| crystal | symmetry | system | measured | functional | remark | result |
|---|---|---|---|---|---|---|
| GaAl2N3 | I4/mmm | -0.75% biaxial strain in the (100) plane | - | DFT (PBEsol) | - | polycrystalline Poisson's ratio ν (Hill average) 0.196; speed of sound (longitudinal, polycrystalline) 10.04 km/s; S-wave velocity of the polycrystalline material 6.178 km/s; Debye characteristic temperature from elastic data 991.2 K |
| ordered Hf0.25Ti0.75H2 | I4/mmm | - | - | PET-OMAD-S (machine-learned potential) | doubtful: it relaxed to a cell whose proportions differ from the given one's by over 8% | bulk modulus 148 GPa |
| wurtzite ZnO | - | under biaxial strain of +2.4% in the (0001) plane | unstrained ZnO (P63mc): volume 11.90 Å³/atom (293 K, diffraction) | DFT (PBEsol) | - | average volume per atom 12.1 Å^3/atom |
| SrCP2 | R-3m | - | - | rev-vdW-DF2 | - | average volume per atom 30.5 Å^3/atom |
| CsCl-type TlLa | - | - | - | PET-OMAD-S (machine-learned potential) | without LO-TO splitting | top zone-centre optical mode 78 cm⁻¹ |
| MgGeN2 | R3m | - | - | DFT (PBEsol) | doubtful: the gap is so narrow that the bands may be inverted | hole eff. mass (directional harmonic avg.) 0.331 m0 |
| wurtzite InN | - | (0001)-plane biaxial strain: +3%, cell clamped out of plane | - | DFT (PBEsol) | - | energy difference ΔE with respect to the unstrained lattice 24.98 meV atom⁻¹; mean biaxial stress (tension positive) 8.477 GPa |
| antifluorite Na2Se | Fm-3m | -3% strain applied along the [001] axis | - | rSCAN | - | energy difference ΔE with respect to the unstrained lattice 3.012 meV atom⁻¹; uniaxial tensile stress (negative in compression) -1.210 GPa |